First-principles data

Calculations on strontium calcium lutetium arsenide (Sr₃Ca₅LuAs₆) (C2/m, #12) (large pair separation) with MS-PBEl yield a calculated widest gap near the Fermi level of 1.839 eV and a calculated gap between filled and empty levels of 0.000 eV.
With DD-RSH-CAM, we obtain for a neutral phosphorus-site vacancy (VP) (site 2 of 2) in Sr₄P₂ClBr (P2/m, #10) (supercell size: 32 atoms) a calculated widest gap near the Fermi level of 1.193 eV and a calculated gap between filled and empty levels of 0.000 eV.
Calculations on In₆P₂AsSb₃ (Pmm2, #25) with HSE06 yield a calculated widest gap near the Fermi level of 0.326 eV and a calculated gap between filled and empty levels of 0.326 eV.
Calculations on a neutral hydrogen interstitial (Hᵢ) in titanium vanadium oxide (Ti₂VO₆) (P4₂/mnm, #136) (supercell size: 36 atoms) with HSE06 (remark: doubtful) yield a calculated widest gap near the Fermi level of 1.771 eV.
With DSH, we obtain for indium at the lead position (InPb) in francium lead fluoride (FrPbF₃) (Pm3̄m, #221) (substituted fraction x = 1/7) a calculated widest gap near the Fermi level of 2.929 eV, a calculated gap between filled and empty levels of 2.490 eV, a net spin moment of the cell of 1 μB and a largest spin moment on one atom of 0.285 μB.
With evGW@r2SCAN, we obtain for nitrogen at the oxygen position (NO) (site 5 of 5) in CaH₂ZnSiO₅ (Cc, #9) (substituted fraction x = 1/20) (remark: doubtful) a calculated widest gap near the Fermi level of 4.428 eV.
Calculations on a neutral Cd vacancy (next to 2 Se and 2 Te) in Cd3Zn2Se4Te (Imm2) (30-atom cell) with HSE06 yield a calculated widest gap near the Fermi level of 1.472 eV and a calculated gap between filled and empty levels of 1.472 eV.
With HSE06, we obtain for Ga₇As₆Sb (Cm, #8) a calculated widest gap near the Fermi level of 0.439 eV and a calculated gap between filled and empty levels of 0.439 eV.
Calculations on magnesium cadmium mercury telluride (Mg₃Cd₂HgTe₆) (Cm, #8) with GW (G₀W₀@r2SCAN) yield a calculated widest gap near the Fermi level of 1.907 eV and a calculated gap between filled and empty levels of 1.907 eV.
With HSE06@PBE, we obtain for rhombohedral SbI3 (R-3) a calculated widest gap near the Fermi level of 2.728 eV and a calculated gap between filled and empty levels of 2.728 eV. Experiment gives it a band gap of 2.3 eV.
Calculations on aluminum niobium oxide (AlNbO₄) (P2₁2₁2, #18) with evGW@r2SCAN yield a calculated widest gap near the Fermi level of 4.574 eV and a calculated gap between filled and empty levels of 4.574 eV.
Calculations on BiAt (C2/m) with HSE06+D3(BJ) yield a calculated widest gap near the Fermi level of 0.787 eV and a calculated gap between filled and empty levels of 0.787 eV.
With HSE06, we obtain for a neutral Ga vacancy (site 2 of 3) in Ga5AlN6 (C222) (24-atom cell) a calculated widest gap near the Fermi level of 1.123 eV, a calculated gap between filled and empty levels of 0.000 eV and a largest spin moment on one atom of 0.560 μB.
Calculations on lead at the zinc position (PbZn) (site 1 of 2) in beta-ZnP₂ (substituted fraction x = 1/16) with sX-LDA yield a calculated widest gap near the Fermi level of 0.447 eV and a calculated gap between filled and empty levels of 0.419 eV. As measured, undoped ZnP2 (beta, monoclinic, P21/c) has a band gap of 1.6 eV (exciton optical spectroscopy).
Calculations on Ti substituting for In in β-InSe (P63/mmc) (1 in 16) with LDA (remark: doubtful: the moment doesn't fit the electron count, so bands are partly filled on this k-mesh) yield a calculated widest gap near the Fermi level of 0.396 eV and a calculated gap between filled and empty levels of 0.000 eV. As measured, undoped InSe (P63/mmc) has a band gap of 1.34 eV (12 K, photoluminescence).
Calculations on Ga3AlP3Sb (Amm2) with HISS yield a calculated widest gap near the Fermi level of 1.229 eV and a calculated gap between filled and empty levels of 1.229 eV.
With HSE06, we obtain for ordered Cd₀.₅Zn₀.₅Te (P4̄m2, #115) a calculated widest gap near the Fermi level of 1.736 eV and a calculated gap between filled and empty levels of 1.736 eV.
With B3PW91, we obtain for a neutral copper-site vacancy (VCu) in copper indium aluminum oxide (CuInAl₄O₈) (F4̄3m, #216) (supercell size: 56 atoms) a calculated widest gap near the Fermi level of 1.302 eV, a calculated gap between filled and empty levels of 0.000 eV, a net spin moment of the cell of 1 μB and a largest spin moment on one atom of 0.285 μB.
With rVV10, we obtain for a neutral hydrogen-site vacancy (VH) (site 2 of 3) in MnC₆N₆H₈O₂ (C2/m, #12) (supercell size: 46 atoms) a calculated widest gap near the Fermi level of 0.572 eV and a calculated gap between filled and empty levels of 0.572 eV.
With HSE06, we obtain for niobium at the tantalum position (NbTa) in copper tantalum oxide (CuTa₂O₆) (Imm2, #44) (substituted fraction x = 1/8) a calculated widest gap near the Fermi level of 3.189 eV, a calculated gap between filled and empty levels of 3.189 eV, a net spin moment of the cell of 4 μB and a largest spin moment on one atom of 0.757 μB. Experimentally, undoped CuTa2O6 (phase not stated) has a band gap of 2.4 eV.
Calculations on a neutral tellurium-site vacancy (VTe) (next to 2 Hg and 2 Zn) in HgZnSeTe (Pm, #6) (supercell size: 24 atoms) with TPSSh yield a calculated widest gap near the Fermi level of 0.910 eV and a calculated gap between filled and empty levels of 0.910 eV.
Calculations on phosphorus at the sulfur position (PS) (next to 3 Sn) in HfSn₃S₆Se₂ (C2/m, #12) (substituted fraction x = 1/12) with HSE06 yield a calculated widest gap near the Fermi level of 0.676 eV, a calculated gap between filled and empty levels of 0.676 eV, a net spin moment of the cell of 1 μB and a largest spin moment on one atom of 0.458 μB.
Calculations on tellurium at the sulfur position (TeS) (site 3 of 3) in hafnium sulfide (HfS₃) (P2₁/m, #11) (substituted fraction x = 1/24) with HSE06+D3(BJ) yield a calculated widest gap near the Fermi level of 1.540 eV and a calculated gap between filled and empty levels of 1.540 eV. Measurements on undoped HfS3 (ZrSe3 type, P21/m) find an optical gap of 2.8 eV (optical absorption).
With PBEsol, we obtain for a neutral barium-site vacancy (VBa) in BaSrZnWO₆ (F4̄3m, #216) (supercell size: 40 atoms) a calculated widest gap near the Fermi level of 3.010 eV and a calculated gap between filled and empty levels of 0.000 eV. Measurements on undoped BaSrZnWO6 (Fm-3m) find a band gap of 3.5 eV (powder, 295 K, diffuse reflectance).